First-principles data

GeSnS₄ (I4̄, tetragonal) by r²SCAN → formation enthalpy -0.42 eV/atom
BeCu2SiTe4 (I-42m) by r2SCAN+rVV10 → theoretical energy band gap 0.31 eV
Hf6N2O (P-31m) by HISS → compression modulus 197 GPa
Pd₂ScAl₂ (C2/m, monoclinic) by GGA-PBEsol → compression modulus 118 GPa
MoTa₃N₄ (P6̄m2, hexagonal) by r²SCAN → average volume per atom 10.6 A^3/atom
In₄PSb₃ (R3m, rhombohedral) by DFT-LDA → density of states within about 0.2 eV of the Fermi energy 0.050 states/eV per atom
Zn₃HgMg₂S₆ (P3m1, trigonal) by r²SCAN (remark: without LO-TO splitting) → highest Γ-point phonon frequency 399 cm-1
Au₂Ag₂Sr (I4/mmm, tetragonal) by HSE (remark: doubtful: it includes the strain energy of another functional's geometry) → formation enthalpy -0.36 eV/atom
InRb₂CsI₆ (R3, rhombohedral), in the unit cell of CsRb₂YI₆ by r²SCAN (remark: without LO-TO splitting) → highest Γ-point phonon frequency 124 cm-1
GaAuNi₂ (P4/mmm, tetragonal) by OFR2 (remark: doubtful: the average over energy may be far from the value at the Fermi level itself, and can even change the other way) → density of states within about 0.2 eV of the Fermi energy 0.501 states/eV per atom
TiSrF₅ (C2/c, monoclinic), at 1.5 GPa by GGA-PBEsol → average volume per atom 15.9 A^3/atom
Rb2LaBiTe4 (P2/m), on the lattice of Cs2LaBiTe4 by r²SCAN (remark: without LO-TO splitting) → highest Γ-point phonon frequency 135 cm-1
PdSr₂TeO₆ (C2/m, monoclinic) by r²SCAN → formation enthalpy -1.98 eV/atom
In5N2PAs2 (R3m) by r²SCAN → lowest Γ-point phonon frequency excluding acoustic modes (imaginary reported as negative) 33.16 cm-1
PtZn₂O₄ (Cmmm, orthorhombic) by HSE → theoretical direct gap Eg,dir 3.124 eV
Cs₅H₃F₂ (C2/m, monoclinic), (001) in-plane biaxial strain of -1.2% by GGA-PBEsol → lowest Γ-point phonon frequency excluding acoustic modes (imaginary reported as negative) 36.74 cm-1, ⟨ε∞⟩ 2.951, mean long-wavelength refractive index 1.718
BeLiP (R3̄m, rhombohedral) by GGA-PBEsol → compression modulus 68 GPa
Al₅InP₄Sb₂ (P3m1, trigonal) by GGA-PBEsol (remark: without LO-TO splitting) → highest Γ-point phonon frequency 439 cm-1
TlPS₂Se₂ (C2, monoclinic) by PET-OMAD-S+D3(BJ) (machine-learned potential) → average volume per atom 24.1 A^3/atom
Ti2V3Ni (R-3m) by HSE (remark: without LO-TO splitting) → highest Γ-point phonon frequency 365 cm-1
rhombohedral bismuth iron oxide (R3c, rhombohedral), +2% biaxial strain in (101̄0), no Poisson relaxation by DSH → theoretical energy band gap 4.49 eV
Mg₈SeSTe₆ (Pm, monoclinic) by PET-OMat-S (machine-learned potential) → formation enthalpy -0.99 eV/atom
CaBa₂Se₃ (P3̄m1, trigonal) by DFT-LDA → average volume per atom 30.8 A^3/atom
SnMnRb₂S₄ (I4̄2m, tetragonal) by GGA-PBEsol → average volume per atom 25.8 A^3/atom
Pt3In (I4/mmm) by r2SCAN+SOC → density of states within about 0.2 eV of the Fermi energy 0.582 states/eV per atom
ScLuN₂ (C2/m, monoclinic) by HSE → theoretical energy band gap 0.86 eV
černýite (copper cadmium tin sulphide), -1.2% [001] uniaxial strain by PBE0 → theoretical energy band gap 1.84 eV [lab value: unstrained Cu2CdSnS4 (I-42m): band gap = 1.45 eV]
AuFe (P4/nmm, tetragonal) by OFR2 → magnetic moment 1.35 μ_B/atom
Pb₂Na₂S₃ (C2/m, monoclinic), +1.5% [001] uniaxial strain by HSE12 → theoretical energy band gap 2.13 eV
ScPt6Zn (P4/mmm) by PET-OMat-S (machine-learned potential) → lowest Γ-point phonon frequency excluding acoustic modes (imaginary reported as negative) 74.77 cm-1
ZrTaB₄ (P6/mmm, hexagonal) by r²SCAN → density of states within about 0.2 eV of the Fermi energy 0.214 states/eV per atom, Hill shear modulus 229.1 GPa, isotropic Young's modulus in the Voigt–Reuss–Hill (VRH) scheme 539.1 GPa, elastic constant C11 599.7 GPa, elastic constant C12 103.5 GPa, elastic constant C13 159.9 GPa
CuGaSeTe (I212121), +2.4% biaxial strain in the (100) plane, other dimensions held by GGA-PBEsol → lowest Γ-point phonon frequency excluding acoustic modes (imaginary reported as negative) 61.58 cm-1